Calculated properties

With DFT-PBEsol, we obtain for Sr3ZnO4 [Pm-3m] a polycrystalline longitudinal elastic wave velocity v_l of 5.860 km s⁻¹, a v_t (polycrystal) of 3.370 km s⁻¹ and a Debye temperature from elastic constants of 447.4 K.

Calculations on Pb6SSe4Te [P3m1, No. 156] with DFT (r2SCAN) yield a calculated density of 7.971 g/cm^3, an average distance from each atom to its closest neighbor of 3.078 angstrom, an a of 4.386 angstrom and a mean radius of the first coordination shell around the lead site of 3.089 angstrom.

With HSE12s, we obtain for Ni3Pd3GeSi5 [P4mm, No. 99] (-1.2% uniaxial strain along [110]) a cell volume per atom of 12.8 Å³ per atom.

Calculations on Zr3PtPdNiSi3 [P-62m] with DFT (r2SCAN) yield a theoretical band gap of 0.00 eV.

Calculations on C18H4Cl4N4S4 [P-1, No. 2] (at 2 GPa) with r²SCAN+SOC yield a theoretical band gap of 1.25 eV.

Calculations on Zn3Mg3Se2Te4 [Cm] (on the lattice of Cd3Mg3Se2Te4) with hybrid DFT (HSE06) yield a theoretical minimum direct energy gap of 2.036 eV.

Calculations on ordered Ga0.2Al0.8P0.2Sb0.8 [R3m, No. 160] with DFT (r2SCAN) yield a harmonic mean of the directional hole effective masses of 0.186 m₀.

With DFT-PBEsol, we obtain for InLa6Ge2 [P-62m, No. 189] a B_0 of 52 GPa.

Calculations on Nb2V2CN [P3m1, No. 156] with MACE-MPA-0 (machine-learned potential) (remark: without LO-TO splitting) yield a maximum zone-center phonon frequency (no LO-TO splitting) of 557 1/cm.

With DFT (r2SCAN), we obtain for Ni2AgSn6 [C2/m] (+1.5% biaxial strain in the (001) plane) a largest Ni–ligand distance in the first coordination shell of 2.867 angstrom and a strain perpendicular to the (001) plane of -1.532 %.

With DFT (r2SCAN), we obtain for GaB5N3P3 [Cm, No. 8] a cell volume per atom of 9.9 Å³ per atom.

With AM05, we obtain for InCoFeTi [F-43m, No. 216] (on the lattice of TiFeCoAl) a theoretical band gap of 0.00 eV.

Calculations on Sn2HfSSe5 [P3m1, No. 156] (+0.75% uniaxial strain along [1-100]) with rev-vdW-DF2 yield a harmonic mean of the directional hole effective masses of 0.538 m₀, a strain energy of 0.420 meV atom⁻¹ and a uniaxial normal stress (compression negative) of 0.739 GPa.

Calculations on MoVNb2Ta8 [I4/mmm, No. 139] with DFT-PBEsol yield a DOS within ~0.4 eV of E_F of 1.277 states/eV per atom.

Calculations on WRh2MnO8 [Cmmm, No. 65] (-2.4% biaxial strain in the (100) plane) with hybrid DFT (HSE06) yield a total magnetic moment per atom of 0.26 Bohr magnetons per atom.

Calculations on Cd2Sn2SeS3 [I4/mmm] with mTASK yield a DOS within ~0.2 eV of E_F of 0.109 states/eV per atom.

With DD-RSH-CAM, we obtain for BiCaCsBr6 [P-31c, No. 163] a theoretical band gap of 6.00 eV.

With DFT (r2SCAN), we obtain for PbCaTl2Br6 [Fm-3m, No. 225] a cell volume per atom of 38.4 Å³ per atom.

Calculations on BiSn3Cu4Ba2 [P-4m2, No. 115] with DFT-PBEsol yield a theoretical band gap of 0.00 eV.

With DFT-PBEsol, we obtain for hexagonal La2O3 [P-3m1] (remark: doubtful) an electron effective mass m* of 1.28 m₀.

Calculations on gallium orthoarsenate [P2_1/c, No. 14] with SevenNet-l3i5 (machine-learned potential) yield a lowest zone-center optical phonon frequency (negative if imaginary) of 130.6 1/cm.

With DFT (r2SCAN), we obtain for B19 PtTi [Pmma, No. 51] (+2% biaxial strain in the (100) plane) a cell volume per atom of 15.8 Å³ per atom. In experiments on unstrained PtTi (Pm-3m), the volume is 16.26 Å³/atom (diffraction).

Calculations on CoPu2 [P-62m, No. 189] (+3.6% biaxial strain in the (0001) plane, other dimensions held) with DFT-PBEsol (remark: doubtful) yield an average distance from each atom to its closest neighbor of 2.769 angstrom, a shortest Pu–X distance (X in the first shell) of 2.669 angstrom and a largest Pu–ligand distance in the first coordination shell of 3.775 angstrom.

With hybrid DFT (HSE06), we obtain for V2AgScO7 [C2, No. 5] an a of 7.325 angstrom, a b-axis length of 8.652 angstrom, a lattice constant c of 4.944 angstrom, a calculated density of 3.999 g/cm^3, an average distance from each atom to its closest neighbor of 1.789 angstrom and an angle between the a and c axes of the conventional cell of 103.6 degrees.

With rVV10, we obtain for carbon diselenide [Pbcn, No. 60] (remark: doubtful) an electron effective mass m* of 0.97 m₀.

With DFT (r2SCAN), we obtain for Al2MoNbTi [P-1, No. 2] (+1% uniaxial strain along [001]) a DOS within ~0.2 eV of E_F of 0.720 states/eV per atom, a strain energy of 0.756 meV atom⁻¹ and a uniaxial normal stress (compression negative) of 1.431 GPa.

With DFT-PBEsol, we obtain for cubic perovskite potassium manganese trichloride (at 4 GPa) (remark: doubtful) an electron effective mass m* of 2.20 m₀.

Calculations on V2MnSn5Si [C2] (+3.6% biaxial strain in the (001) plane) with SCAN yield a DOS within ~0.2 eV of E_F of 0.582 states/eV per atom, a near-E_F spin polarization of 1.32 % and a maximum spin magnetic moment on a single atom of 3.644 μB.

With DFT-PBEsol, we obtain for Lu8O8H7F [R3m, No. 160] an electron effective mass m* of 0.84 m₀.

Calculations on ordered Ga0.5Al2.5P2N [Cm, No. 8] with DFT (r2SCAN) yield a formation energy of -0.73 eV/atom.

Calculations on ScLaCd6 [P4/mmm, No. 123] (+1.6% biaxial strain in the (001) plane) with DFT-PBEsol yield a DOS within ~0.2 eV of E_F of 0.410 states/eV per atom, a strain energy of 1.692 meV atom⁻¹ and a mean in-plane stress σ_∥ (positive = tensile) of 0.853 GPa.

Calculations on fergusonite yttrium orthoniobate [C2/c, No. 15] with hybrid DFT (HSE06) yield a cell volume per atom of 12.2 Å³ per atom. Experiment gives YNbO4 (C2/c) a volume of 12.22 Å³/atom (diffraction).